When monoclinic In4AlGa5As8Bi2 [C2] (+0.75% shear strain between [010] and [100]) is calculated with DFT-PBEsol, the calculated electronic band gap is 0.00 eV.
When monoclinic GaIn4Mg4 [Cm] is calculated with DFT-r2SCAN, the DOS near E_F (about ±0.2 eV) is 0.384 states/eV per atom.
When hexagonal VLiTe2 [P6_3/mmc] is calculated with PBEsol+DMFT, the long-time d-shell moment in the paramagnet (maximum over sites) is 0.355 μB and the max. instantaneous d moment is 2.077 μB.
Experimentally, C2H8ClN5O (P-1) at ambient pressure has a volume of 9.67 Å³/atom (120 K, diffraction). When triclinic C2H8ClN5O [P-1] (at 2 GPa) is calculated with HSE06+D3, the V/N is 8.6 Å3/atom.